Pb3SiGe4 (R3m), on the lattice of Sn3SiGe4 | r2SCAN+SOC | N(E) within ~0.2 eV of EF 0.221 states/eV per atom
Ta2WTi (Fm-3m) | LDA+SOC | N(E) within ~0.2 eV of EF 1.401 states/eV per atom
Ba2CoAuN (P4/mmm) | WC | N(E) within ~0.2 eV of EF 0.479 states/eV per atom
Lu2ZnC (P63/mmc), at the lattice parameters of Sc2ZnC | r²SCAN | N(E) within ~0.2 eV of EF 0.792 states/eV per atom
Cu2AlBiO6 (R3) | r²SCAN | N(E) within ~0.2 eV of EF 0.553 states/eV per atom | spin polarisation near the Fermi level -97.41 % | max. atomic spin moment ms 0.714 μB
Y2ZrIr3 (P-3m1) | PBEsol | N(E) within ~0.2 eV of EF 0.644 states/eV per atom | stiffness matrix element C11 225.1 GPa | stiffness matrix element C12 143.1 GPa | stiffness matrix element C13 117.3 GPa | stiffness matrix element C33 211.7 GPa | stiffness matrix element C44 19.82 GPa
YScC (P2/m), ε = +2.4% along [010], all other strain components zero | AM05 | N(E) within ~0.2 eV of EF 0.947 states/eV per atom | elastic strain energy 5.607 meV atom⁻¹ | axial stress under uniaxial loading (tensile positive) 3.715 GPa
Y3AgAl5 (P-62m) | HSE06 | N(E) within ~0.2 eV of EF 0.310 states/eV per atom
Ta4CuAu2 (Cmmm), at the lattice parameters of Ta4CuNi2 | PBEsol | N(E) within ~0.2 eV of EF 0.622 states/eV per atom
CaMn2P2 (P-3m1), -1.5% strain applied along the [0001] axis | LDA | N(E) within ~0.2 eV of EF 0.744 states/eV per atom | spin polarisation near the Fermi level 8.86 % | max. atomic spin moment ms 1.933 μB; vs observed: unstrained CaMn2P2 (P-3m1): ordered moment 4.2 μB (single crystal, for Mn, 6 K, single-crystal neutron diffraction)
Ga3In2Bi5 (I-4m2), (100) in-plane biaxial strain of +2.4%, no out-of-plane cell relaxation | optB88-vdW | N(E) within ~0.2 eV of EF 0.168 states/eV per atom
IrCuAl6 (P4/mmm) | OFR2 | N(E) within ~0.2 eV of EF 0.364 states/eV per atom